Calculated properties

## EuInGe2O7 in C2
HSE06 results
theoretical least direct gap: 3.57 eV

## monoclinic TlTa(PO₄)₂ in C2/m, #12
HSE06 results
theoretical least direct gap: 4.67 eV
theoretical band gap with spin-orbit coupling: 4.53 eV
theoretical least direct gap with spin-orbit coupling: 4.62 eV

## trigonal CaSnTeO₆ in P-31c, #163
HSE06 results
theoretical least direct gap: 4.75 eV
theoretical band gap with spin-orbit coupling: 4.62 eV
theoretical least direct gap with spin-orbit coupling: 4.75 eV

## Rb3PbNp2O9 in P-3m1
HSE06 results
theoretical least direct gap: 1.13 eV

## trigonal BaHf(AsO₄)₂ in P-3, #147
HSE06 results
theoretical least direct gap: 6.16 eV
theoretical band gap with spin-orbit coupling: 6.12 eV
theoretical least direct gap with spin-orbit coupling: 6.12 eV

## RbK3Os2O6 in P-3
r2SCAN results
theoretical least direct gap: 1.93 eV
theoretical band gap with spin-orbit coupling: 1.61 eV

## hexagonal FrMgBr₃ in P6₃/mmc, #194
HSE06 results
theoretical least direct gap: 5.30 eV
theoretical band gap with spin-orbit coupling: 5.22 eV
theoretical least direct gap with spin-orbit coupling: 5.22 eV

## LiCaPuF8 in C2
r2SCAN+U results
theoretical least direct gap: 1.78 eV
theoretical band gap with spin-orbit coupling: 1.60 eV

## Os2OCl8 in C2/m
HSE06 results
theoretical least direct gap: 1.82 eV

## rhombohedral barium bismuthate
HSE06 results
theoretical least direct gap: 1.83 eV
theoretical band gap with spin-orbit coupling: 0.67 eV
theoretical least direct gap with spin-orbit coupling: 1.76 eV

## triclinic CuPuH₂Cl₈ in P-1, #2
HSE06 results
theoretical least direct gap: 2.78 eV

## CrNpCl6 in C2/m
HSE06 results
theoretical least direct gap: 1.31 eV

## CsCoRe2O8 in C2/m
r2SCAN+U results
theoretical least direct gap: 0.89 eV
theoretical band gap with spin-orbit coupling: 0.85 eV

## Na2Tl2Se3 in C2/m
HSE06 results
theoretical least direct gap: 0.97 eV
theoretical band gap with spin-orbit coupling: 0.74 eV
theoretical least direct gap with spin-orbit coupling: 0.95 eV

## triclinic Ba₆ZnCo₅Si₆O₂₄ in P1, #1
HSE06 results
theoretical least direct gap: 4.43 eV

## K2WBr4Cl2 in C2/m
HSE06 results
theoretical least direct gap: 1.50 eV

## Ca2CrSbO6 in P21/c
HSE06 results
theoretical least direct gap: 3.61 eV
theoretical band gap with spin-orbit coupling: 3.58 eV

## monoclinic Y₂CuP₂O in C2/m, #12
HSE06 results
theoretical least direct gap: 0.49 eV
theoretical band gap with spin-orbit coupling: 0.39 eV
theoretical least direct gap with spin-orbit coupling: 0.49 eV

## calcite-type chromium borate
HSE06 results
theoretical least direct gap: 4.30 eV

## trigonal RbV(SO₄)₂ in P-3, #147
HSE06 results
theoretical least direct gap: 3.45 eV

## CsPdTc2O8 in C2/m
HSE06 results
theoretical least direct gap: 1.25 eV

## triclinic C₁₉H₁₆F₄O in P-1, #2
HSE06 results
theoretical least direct gap: 3.57 eV
theoretical band gap with spin-orbit coupling: 3.47 eV

## monoclinic Ba₃EuPa₂O₉ in C2, #5
HSE06 results
theoretical least direct gap: 1.50 eV

## CuScS2 in R3m
r2SCAN results
theoretical least direct gap: 1.70 eV
experiment: CuScS2 (P3m1): smallest direct gap 2.3 eV (optical absorption)